First-principles data

| Compound | Space group | System | Method | Remark | Result | measured |
|---|---|---|---|---|---|---|
| C16 Zr2Ni | - | - | optB86b-vdW | - | formation energy -0.36 eV/atom | formation enthalpy = -112 kJ/mol (powder, calorimetry) |
| wolframite-type MgWO4 | P2/c | - | revPBE | - | computed band gap 3.33 eV | band gap = 4.95 eV (77 K, excitation threshold of thermally stimulated luminescence) |
| rutile-type iridium oxide | - | - | B3LYP | - | formation energy -0.91 eV/atom | formation enthalpy = -241.5 kJ/mol (298 K) |
| Fe2Mo3O8 | P63mc | - | r2SCAN+D4 | - | formation energy -1.94 eV/atom | - |
| zinc blende cadmium sulfide | - | - | revTPSS | - | volume 25.6 Å³/atom | volume = 24.81 Å³/atom (diffraction) |
| alpha-Bi2O2(SeO3) | - | at the r2SCAN+D4 geometry | r²SCAN | of the electrons alone, at long wavelengths | refractive index 2.18; birefringence 0.124 | - |
| CsCu2I3 | Cmcm | - | PBE0 | - | computed least direct gap 4.16 eV | - |
| bromellite (beryllium oxide) | - | - | LAK | - | longitudinal speed of sound 12.2 km/s; transverse speed of sound 7.55 km/s; Debye temperature 1298 K | longitudinal speed of sound = 12.05 km/s (bromellite, polycrystal, 298 K, ultrasonic interferometry), transverse speed of sound = 7280 m/s (porosity 0.006), Debye temperature = 1173 K |